We ran PBEsol+D3 on Al₃BAs₃Sb (space group Amm2, No. 38) (uniaxial [001] strain of -2%) and found that its calculated band gap Eg is 0.71 eV.
When MnFe₂Co₄Pt₂ (space group P3m1, No. 156) ((0001)-plane biaxial strain: +2%) is calculated with DFT-PBEsol, the cell length a is 2.669 Å, the unit-cell edge length c is 18.06 Å, the ρ_calc is 11.81 g/cc, the nearest-neighbor distance averaged over all atoms is 2.470 Å, the shortest Fe–neighbor distance in the first coordination shell is 2.401 Å and the longest Fe–neighbour distance in the first coordination sphere is 2.669 Å.
We ran DFT-PBEsol on anti-Ruddlesden–Popper Ca₄As₂O (space group I4/mmm, No. 139) ((100) biaxial strain, ε∥ = +1.5%, ε⊥ = 0) and found that its calculated band gap Eg is 1.11 eV.
When VIr₃ (space group I4/mmm, No. 139) is calculated with r2SCAN+rVV10, the density of states within about 0.2 eV of the Fermi energy is 0.674 states/eV per atom and the average vF is 4.349 10⁵ m/s.
When UCdO4 (space group R-3m) is calculated with PBEsol+D3(BJ), the calculated band gap Eg is 2.00 eV.
When ScAg₃As₂O₈ (space group C2/m, No. 12) ((100)-plane biaxial strain: +0.8%) is calculated with DFT-r2SCAN, the mean atomic volume is 13.5 Å^3/atom.
We ran DFT-PBEsol on KBaAs (space group F4̄3m, No. 216) and found that its Voigt-Reuss-Hill Poisson ratio ν_VRH is 0.295, its polycrystalline longitudinal elastic wave velocity vl is 3.287 km s⁻¹, its transverse sound velocity vt of the polycrystalline aggregate is 1.771 km s⁻¹ and its elastic Debye temperature θD is 174.8 K.
We ran DFT-PBEsol on Nb₂SeS (space group Cm, No. 8) ((001)-plane biaxial strain: +2%) and found that its density of states within about 0.4 eV of the Fermi energy is 0.663 states/eV per atom, its strain energy Es is 12.61 meV/atom and its average in-plane normal stress (+ tensile, − compressive) is 6.337 GPa.
We ran mBEEF on Pb₃Mg₂Se₅ (space group R3̄m, No. 166) and found that its calculated Eg (direct) is 1.087 eV.
When an isolated sheet of Mo₂S₃Te is calculated with GAM (remark: doubtful), the electron effective mass is 0.69 m₀.
We ran LDA (VWN) on Fe₂Pd₃Ni₃ (space group Pm, No. 6) and found that its magnetization M is 1.03 μB per atom.
We ran MS1 on Ga3Al2P4As (space group R3m) (+1.5% biaxial strain in the (0001) plane) and found that its direction-averaged hole mass mh (harmonic mean) is 0.253 m₀, its strain energy Es is 5.325 meV/atom and its average in-plane normal stress (+ tensile, − compressive) is 2.669 GPa.
When Pt4S (space group P-421c) is calculated with DFT-HSE06, the calculated band gap Eg is 0.00 eV.
We ran DFT-r2SCAN on Sr₂PtNiO₆ (space group R3̄, No. 148) (remark: doubtful: the gap is so narrow that the bands may be crossed or inverted) and found that its calculated Eg (direct) is 0.289 eV.
We ran DFT-r2SCAN on Gd2CN2O2 (space group P-3m1) and found that its maximum atom-resolved spin moment is 6.849 μB.
We ran DFT-PBEsol on Ni6N (space group P-31m) and found that its mean atomic volume is 9.9 Å^3/atom.
We ran DFT (LDA) on MgNi2 (space group Fd-3m) and found that its density of states within about 0.2 eV of the Fermi energy is 0.910 states/eV per atom, its G_VRH is 77.03 GPa, its Young's modulus (Voigt–Reuss–Hill average) is 197.4 GPa, its c11 is 232.0 GPa, its c12 is 109.7 GPa and its c44 is 89.87 GPa.
When SrTiAs₂O₈ (space group C2/c, No. 15) (using the SrTiP₂O₈ cell parameters) is calculated with DFT-PBEsol, the electron effective mass is 1.51 m₀.
When NpNi2 (space group R-3m) is calculated with DFT-PBEsol, the density of states within about 0.4 eV of the Fermi energy is 1.955 states/eV per atom and the maximum atom-resolved spin moment is 2.961 μB.
When NbSn₂S₅Se (space group P3m1, No. 156) (uniaxially strained by -2.25% along [112̄0], zero transverse strain) is calculated with DFT-HSE06, the calculated band gap Eg is 0.00 eV.
When Tl₄CdHgSi₂Se₈ (space group P4̄2m, No. 111) (using the Tl₄CdHgSi₂Te₈ cell parameters) is calculated with GW (G0W0@r2SCAN), the strong-absorption onset (α = 10 μm⁻¹) is 2.425 eV, the optical reflectance for 589 nm light is 25.54 %, the real part of the complex refractive index at 589 nm is 3.039, the real part of the complex refractive index at 193 nm is 1.768 and the optical extinction coefficient at a wavelength of 193 nm is 1.552.
When CuSc₂AlO₅ (space group P3m1, No. 156) is calculated with DFT-r2SCAN, the calculated Eg (direct) is 0.350 eV.
When cotunnite (PbCl₂) ([010], [100] shear strain component = +1.5%) is calculated with DFT-r2SCAN, the electron effective mass is 0.85 m₀.
We ran SevenNet-0 (machine-learned potential) on Ag₄PdCu₃ (space group C2/m, No. 12) and found that its mean atomic volume is 15.5 Å^3/atom.
We ran rVV10 on C14H4S12 (space group P-1) (+1.2% biaxial strain in the (010) plane) and found that its electron effective mass is 2.53 m₀.
We ran DFT-HSE06 on Ti₄AgAl₅ (space group P4/mmm, No. 123) (remark: doubtful: it includes the strain energy of another functional's geometry) and found that its formation enthalpy is -0.40 eV atom⁻¹.
Experimentally, unstrained Fe3Ga (Fm-3m) has an ordered moment of 2.5 μB (for Fe). We ran r2SCAN+rVV10 on L12 Fe3Ga (space group Pm-3m) (-2.25% uniaxial strain along [111]) and found that its density of states within about 0.2 eV of the Fermi energy is 0.384 states/eV per atom, its average vF is 3.538 10⁵ m/s, its degree of spin polarisation around EF is -48.23 %, its maximum atom-resolved spin moment is 2.525 μB, its strain energy Es is 6.557 meV/atom and its tension-positive uniaxial stress is -7.839 GPa.
Experimentally, PtAs2 (Pa-3) has a band gap of 0.8 eV (thermal gap). When sperrylite (PtAs₂) is calculated with DFT-r2SCAN, the calculated band gap Eg is 0.35 eV.
We ran SevenNet-l3i5 (machine-learned potential) on VNi₂Si₂ (space group I4/mmm, No. 139) and found that its formation enthalpy is -0.34 eV atom⁻¹.
When Fe₅Pt₄Ni (space group Pmmm, No. 47) ((001)-plane biaxial strain: +3.6%) is calculated with DFT-PBEsol, the magnetization M is 1.64 μB per atom.
We ran r2SCAN+SOC on LuPt₂Al (space group Fm3̄m, No. 225) (using the ScPt₂Al cell parameters) and found that its density of states within about 0.2 eV of the Fermi energy is 0.390 states/eV per atom and its average vF is 7.994 10⁵ m/s.
When Al₈N₂AsP₃Sb₂ (space group C2, No. 5) is calculated with GW (G0W0@HSE06), the strong-absorption onset (α = 10 μm⁻¹) is 2.837 eV, the optical reflectance for 589 nm light is 27.74 %, the real part of the complex refractive index at 589 nm is 3.226, the optical extinction coefficient at a wavelength of 589 nm is 0.001, the real part of the complex refractive index at 193 nm is 2.054 and the optical extinction coefficient at a wavelength of 193 nm is 2.646.